Computed values

PET-OMat-S (machine-learned potential) predicts that a two-dimensional crystal of PbSnNF (biaxial strain ε_∥ = +2.4%) (remark: doubtful: it relaxed to a cell whose proportions differ from the given one's by over 8%) has an E_strain of 6.215 meV per atom and a mean in-plane stress (σ_xx + σ_yy)/2 (negative in compression) of 1.032 N/m.
PET-OMat-S (machine-learned potential) predicts that Cu3Mn [Pmmm, No. 47] (+1.5% isotropic strain within the (001) plane) (remark: doubtful: it relaxed to a cell whose proportions differ from the given one's by over 8%) has a volume of 12.6 Å3/atom.
PBEsol gives hafnium oxide [Pa-3, No. 205] a volume of 11.2 Å3/atom. As measured, HfO2 (P21/c) has a volume of 11.53 Å³/atom (diffraction).
PBEsol predicts that Co5Ge2Si3 [P4/mmm, No. 123] (under 8 GPa pressure) has a volume of 10.7 Å3/atom.
r²SCAN+rVV10 predicts that Sn4C3Ge [R3m, No. 160] has a density of states N(E) averaged over approximately E_F ± 0.2 eV of 0.141 states/eV per atom.
PBE predicts that InGaAlP3 [Imm2, No. 44] (-1% isotropic strain within the (001) plane) has a calculated band-gap energy of 1.40 eV.
MACE-MPA-0 (machine-learned potential) predicts that Mg2HgIn2Sn [Pm, No. 6] has a softest optical mode frequency at q = 0 (negative if unstable) of 19.39 cm-1.
r2SCAN predicts that VNiSi [F-43m] has a net magnetic moment μ of 0.33 μB/atom.